PET-OMat-S+D3(BJ) (machine-learned potential) gives wurtzite AlAs (space group P63mc) (at 1 GPa) a V/N of 22 Å³ per atom. In the lab, AlAs (F-43m) at ambient pressure shows a volume of 22.67 Å³/atom (diffraction).

DFT (r2SCAN) predicts that TiSiC2 (space group R3m) (-0.5% uniaxial strain along [0001]) has a V/N of 12 Å³ per atom.

HSE06+D3(BJ) predicts that AsS2 (space group C2/m) has a V/N of 20 Å³ per atom.

DFT (r2SCAN) predicts that Lu4TeS5 (space group Pm) has a V/N of 25 Å³ per atom.

DFT (LDA) predicts that Ag2HgSnS2Se2 (space group Fmm2) (-2.4% biaxial strain in the (001) plane) has a V/N of 25 Å³ per atom.

r2SCAN+D4 predicts that Ba2Bi2O5 (space group P21/c) has a V/N of 19 Å³ per atom.

hybrid DFT (HSE06) gives YMoO3 (space group Pnma) (-1.2% uniaxial strain along [001]) (remark: not the ground state) a V/N of 12 Å³ per atom.

rev-vdW-DF2 gives Sn2GePb5 (space group Cmm2) a V/N of 38 Å³ per atom.

BEEF-vdW predicts that LiVTe2 (space group P63/mmc) (+1% biaxial strain in the (0001) plane) has a V/N of 22 Å³ per atom.

PET-MAD-S 1.6 (machine-learned potential) predicts that CaMg5Sb4 (space group P-3m1) has a V/N of 27 Å³ per atom.

HISS gives PtRh (space group Pmmn) a V/N of 14 Å³ per atom.

DFT (r2SCAN) gives Ta4P4TeSe3 (space group C2) a V/N of 18 Å³ per atom.